PBE gives ordered NaTa0.5Nb0.5O3 in P4/mmm an incompressibility of 188 GPa.
PBEsol predicts that the scandium gallium aluminum oxide ScGa2AlO6 in R3 has an incompressibility of 209 GPa.
PET-OMat-S (machine-learned potential) gives ScNbGe2Te2 in P4mm an incompressibility of 79 GPa.
Experimentally, BaSi2 (Pnma) has a bulk modulus of 27.94 GPa (powder, high-pressure X-ray diffraction). r²SCAN gives cubic BaSi2 an incompressibility of 57 GPa.
MACE-MPA-0 (machine-learned potential) predicts that BiRuO3 in R3c has an incompressibility of 123 GPa.
SevenNet-l3i5 (machine-learned potential) gives the lanthanum cobalt oxide La2CoO4 in I4/mmm an incompressibility of 122 GPa.
PET-OMAD-S (machine-learned potential) gives ordered Mg0.5Zn0.5S0.5Se0.5 in R3m an incompressibility of 75 GPa.
SevenNet-0 (machine-learned potential) gives the magnesium hafnium oxide MgHf2O5 in Cmcm an incompressibility of 141 GPa.
MEAM (force field) gives the Cr-Fe-Ni compound CrFeNi2 in P4mm an incompressibility of 177 GPa.
PBE predicts that B2AlN3 in I-4m2 has an incompressibility of 291 GPa.
PBEsol gives InGaN2 in P3m1 an incompressibility of 153 GPa.
PET-OMat-S (machine-learned potential) gives ordered Ge0.2Si0.8C in R3m an incompressibility of 199 GPa.
MACE-MPA-0 (machine-learned potential) gives ordered ScTa0.5Nb0.5O4 in P1 an incompressibility of 155 GPa.
When Ag (Fm-3m) is measured, the bulk modulus is 100 GPa (fcc, commercial purity). GFN1-xTB (tight binding) predicts that Ag in Fm-3m has an incompressibility of 113 GPa.
SevenNet-l3i5 (machine-learned potential) gives the lead tin titanium oxide Pb2SnTiO6 in P4mm an incompressibility of 98 GPa.
PET-OMat-S (machine-learned potential) gives the platinum palladium silicide PtPdSi in F-43m (fixed PtCoSi cell) an incompressibility of 315 GPa.
r2SCAN+rVV10 predicts that the Mo-Os-Al compound MoOs2Al in Fm-3m has an incompressibility of 303 GPa.
PET-OMat-S (machine-learned potential) gives the hafnium titanium nitride HfTi2N3 in Immm an incompressibility of 255 GPa.
GFN1-xTB (tight binding) gives V3CN2 in C2/m an incompressibility of 189 GPa.
PET-OMAD-S (machine-learned potential) predicts that the Sr-Zn-Tl-In compound Sr2Zn4TlIn in R-3m has an incompressibility of 41 GPa.
PET-OMat-S (machine-learned potential) gives TaSiC2 in P3m1 an incompressibility of 192 GPa.
MACE-MPA-0 (machine-learned potential) predicts that InGaAlP3 in Cm has an incompressibility of 83 GPa.
PBE gives ordered AgTa0.5Nb0.5O3 in P4/m an incompressibility of 166 GPa.
PBEsol predicts that the cesium bismuth oxide CsBiO3 in Pm-3m has an incompressibility of 89 GPa.
SevenNet-l3i5 (machine-learned potential) predicts that the calcium hafnium ruthenium oxide Ca2HfRuO6 in C2/m has an incompressibility of 169 GPa.
MACE-MPA-0 (machine-learned potential) gives HfSn2GeO8 in Cmm2 an incompressibility of 187 GPa.
As measured, AuZn (Pm-3m) has a bulk modulus of 122 GPa (neutron scattering in a pressure cell). PBEsol gives B2 AuZn in Pm-3m an incompressibility of 143 GPa.
PET-OMAD-S (machine-learned potential) gives ordered Ge0.75Si0.25 in P-4m2 an incompressibility of 70 GPa.
PBEsol gives GdNiSb in F-43m an incompressibility of 97 GPa.
SevenNet-l3i5+D3(BJ) (machine-learned potential) gives 1T-HfSe2 in P-3m1 an incompressibility of 39 GPa.
SevenNet-l3i5 (machine-learned potential) gives BaSrTiNbO6 in F-43m an incompressibility of 158 GPa.
In experiments on Fe4N (Pm-3m), the bulk modulus is 155 GPa (high-pressure X-ray diffraction at room temperature). PET-OMat-S (machine-learned potential) gives Fe4N in Pm-3m an incompressibility of 126 GPa.